DFT results

Hf₂TiGe (Cmcm) by DFT-PBEsol -> ΔEf -0.35 eV per atom
Sr2Te3 (P-1), on the lattice of Sr2Se3 by HISS -> calculated electronic band gap 1.01 eV
VNiSi (Pnma), ε_[001] = -1.2%, uniaxial by MACE-MPA-0 (machine-learned potential) -> total energy per atom referenced to zero strain 1.043 meV per atom, longitudinal stress in uniaxial tension (+) or compression (−) -2.320 GPa
Cs₂RbIrO₆ (Fm-3m) by hybrid DFT (HSE06) -> calculated electronic band gap 1.50 eV
CoIn₈ (P-62m), +1.5% (0001) biaxial strain by DFT-PBEsol -> average DOS within approximately ±0.2 eV of the Fermi level 0.443 states/eV per atom, direction-averaged in-plane stress σip (positive for tension) 1.028 GPa
CrV₂MoN₄ (P-3m1), P-3m1-ordered, unlike-pair fraction 18% by DFT (r2SCAN) -> calculated electronic band gap 0.00 eV
BaNb₂O₆ (Pmma) by DFT (r2SCAN) -> onset of the high-absorption region (α ≥ 10/μm) 3.295 eV, spectral reflectance at 589 nm 17.72 %, index of refraction at 589 nm 2.454, optical constant k at λ = 589 nm 0.000, index of refraction at 193 nm 1.619, optical constant k at λ = 193 nm 0.921
La2Sc4Sb2S (Cm) by r²SCAN+D3(BJ) -> cell volume per atom 25.8 Å³/atom
GaSeBr₇ (Pc) by r²SCAN+D3(BJ) (remark: doubtful) -> harmonic average of the effective mass of holes over crystal directions 3.061 m₀
NaCrS2 (P-3m1) by revTPSS -> max. atomic spin moment ms 2.954 μB [measured: NaCrS2 (O3-type layered, rhombohedral, R-3m): ordered moment = 3 μB (for Cr, quoted experimental value)]
PdAu₂ (C2/m), ε_[010] = -1.2%, uniaxial by MACE-MPA-0 (machine-learned potential) -> cell volume per atom 17.1 Å³/atom
Pb₂HfNbO₆ (Fm-3m) by DFT (LDA) -> lowest zone-center optical phonon frequency (negative if imaginary) -88.63 cm^-1
W₂As₂Se (R-3m) by rev-vdW-DF2 -> cell volume per atom 18.0 Å³/atom
C₁₃H₁₀N₄S₅ (C2), 0.5 GPa by r²SCAN+D3(BJ) -> calculated minimum direct band gap 0.591 eV
NbAu₆Ag (C2/m) by DFT (r2SCAN) -> ρ 16.44 g/cc, average nearest-neighbor distance ⟨dNN⟩ 2.864 Å, unit cell dimension a 9.057 Å, lattice constant b 4.162 Å, lattice constant c 8.354 Å, lattice angle β of the conventional cell 117.5 degrees
Ni2AgCu4 (Imm2) by EAM (force field) -> G_VRH 41.05 GPa, Hill-averaged Young's modulus 110.8 GPa, Poisson's ratio (Hill) 0.350, polycrystalline P-wave velocity 4.446 km/s, transverse elastic wave velocity in the polycrystal 2.136 km/s, Debye temperature from elastic constants 306.9 K
Cu₃Sn (P6₃/mmc), +2.4% (11-20) biaxial strain by DFT (r2SCAN) -> strain component in the direction normal to (11-20) -2.885 %
VSnPtSe6 (Cm), spins alternating (110) planes by rVV10 -> average DOS within approximately ±0.4 eV of the Fermi level 0.556 states/eV per atom, max. atomic spin moment ms 1.325 μB, ΔE with respect to the FM-initialized state 40.13 meV per V atom
Sc4IrNi2Zn (R-3m), -1% uniaxial strain along [1-100] by DFT (r2SCAN) -> cell volume per atom 16.6 Å³/atom
Rb2ZnSnTe4 (I-42m) by AK13 -> harmonic average of the effective mass of holes over crystal directions 1.008 m₀
CuWO3F2 (P21/m), at 8 GPa by hybrid DFT (HSE06) -> max. atomic spin moment ms 0.805 μB
V₁₁Cr (Cmmm) by SOGGA -> average DOS within approximately ±0.4 eV of the Fermi level 1.537 states/eV per atom
PbZnTe₂ (R3m), biaxially strained by +2% in the (0001) plane, cell otherwise fixed by HSE06+D3 -> average nearest-neighbor distance ⟨dNN⟩ 2.800 Å, shortest Zn–neighbor distance in the first coordination shell 2.599 Å, longest Zn bond length in the first coordination shell 3.058 Å
LaNi₂S₄ (I4₁/a), ferromagnetic (001) planes stacked antiferromagnetically by DFT (r2SCAN) -> average DOS within approximately ±0.4 eV of the Fermi level 0.469 states/eV per atom, max. atomic spin moment ms 0.489 μB